Crystal & Symmetry & System & Theory & Remark & Result & experiment \\
\hline
aqueous-phase ligand substitution ([Cu(NH$_{2}$OH)(H$_{2}$O)$_{3}$]⁺ + NH$_{2}$OH → [Cu(NH$_{2}$OH)$_{2}$(H$_{2}$O)]⁺ + 2 H$_{2}$O) & - & ligand, in any protonation state: hydroxylamine & PBE0-D3(BJ)/SMD//B3LYP-D4 with no outer waters & the same calculation in ωB97M-V/SMD missed its lab check; the method's mean absolute error on like measurements is 8.8 log units & log10 of the binding constant at 25 °C 5.9 & - \\
amorphous Al$_{2}$O$_{3}$ surface with an OH density of 7.2 nm⁻² & - & isopropoxodimethylaluminium adsorbed on a full inhibitor layer of aniline (bound by aniline + OH* → C6H6N* + H2O; 4.5 per nm²), less one molecule per cell,, 10 Pa gas pressure, 1.11 nm² cell & transition-state theory on r2SCAN+rVV10 & not checked against measurements; one patch of a glass that a learned potential made; the slab has a lower form; with estimated vibrations & log10 of the equilibrium fractional coverage by the intact molecule, ignoring reactions (250 °C) -9.4 & - \\
diamond cubic Si & Fd-3m & - & rev-vdW-DF2 & - & volume 20.3 Å³ per atom & volume = 20.02 Å³/atom (300 K, diffraction) \\
gas-phase fragmentation of Mg(OAc) into atomic magnesium and OAc & - & - & CCSD(T)//ωB97X-D3(BJ) & not checked against measurements & bond dissociation energy at 0 K 3.71 eV & - \\